Computed values

## tetragonal La4PdAg3 [P4/mmm]
r2SCAN results
density of states N(E) averaged over approximately E_F ± 0.2 eV: 0.932 states/eV per atom

## trigonal BaInBi [P3m1]
PBEsol results
average volume per atom: 36.3 Å³/atom

## Sn4Ge3PbSi2 [R3m]
PET-OMAD-S (machine-learned potential) results
compression modulus: 50 GPa

## trigonal GeInSbSe [P3m1]
r²SCAN+D3(BJ) results
remark: doubtful
electron band mass: 0.13 m0

## orthorhombic Hg4STe3 [Amm2]
r2SCAN results
remark: without LO-TO splitting
top zone-centre optical mode: 218 cm^-1

## cubic Cd4Te3O [P-43m]
PET-OMat-S (machine-learned potential) results
compression modulus: 43 GPa

## B2 LuZn
PBEsol results
density of states N(E) averaged over approximately E_F ± 0.2 eV: 0.844 states/eV per atom
mean magnitude of the group velocity on the Fermi surface: 4.003 10⁵ m/s
isotropically averaged Drude plasma energy: 4.821 eV
orientation-averaged ρλ product: 10.27 10⁻¹⁶ Ω m²

## rhombohedral zinc metasilicate (ZnSiO3) [R32]
PBEsol results
remark: without LO-TO splitting
top zone-centre optical mode: 795 cm^-1

## GaTaO4 [F-43m]
HSE06 results
theoretical band-gap energy: 6.39 eV
measured: GaTaO4 (P2/c): band gap = 4.61 eV (powder, diffuse reflectance)

## rhombohedral Sn2BiSbS5 [R3m]
rVV10 results
E_form: -0.47 eV per atom

## orthorhombic BaSrAg2PAs [Imm2]
PBEsol results
G_H: 34.39 GPa
Hill Young's modulus E_H: 85.94 GPa
highest Γ-point phonon frequency of the simulation cell: 264.5 cm^-1
ΔH_mix relative to Sr2Ag2PAs (P-6m2) and Ba2Ag2PAs (P-6m2): 8.379 meV per atom
Poisson's ratio ν_H in the Hill approximation: 0.249
v_L (polycrystal): 4.097 km s⁻¹

## monoclinic strontium aluminate
HSE06 results
theoretical band-gap energy: 5.92 eV
measured: optical gap = 6.5 eV (onset of fundamental absorption in VUV spectra)

## monoclinic Zn2HgAsI3 [Pm], under biaxial strain of +2.4% in the (010) plane
HSE06 results
largest Hg–ligand distance in the first coordination shell: 2.509 Å
strain along the (010) plane normal: -0.617 %

## orthorhombic GaBAsSb [Pmm2]
PBEsol results
density of states N(E) averaged over approximately E_F ± 0.2 eV: 0.063 states/eV per atom
G_H: 50.41 GPa
Hill Young's modulus E_H: 125.2 GPa
Poisson's ratio ν_H in the Hill approximation: 0.242
Vickers hardness (empirical model): 7.611 GPa
v_L (polycrystal): 5.113 km s⁻¹

## orthorhombic ZrTiSi [Ima2]
PBEsol results
lowest zone-center optical phonon frequency (negative if imaginary): 158.3 cm^-1
electron-phonon coupling strength λ: 0.212
mean free path l_e of conduction electrons at 300 K: 7.908 nm

## Ge5S2Se2Te [R3m]
SG4 results
remark: doubtful: it includes the strain energy of another functional's geometry
E_form: -0.21 eV per atom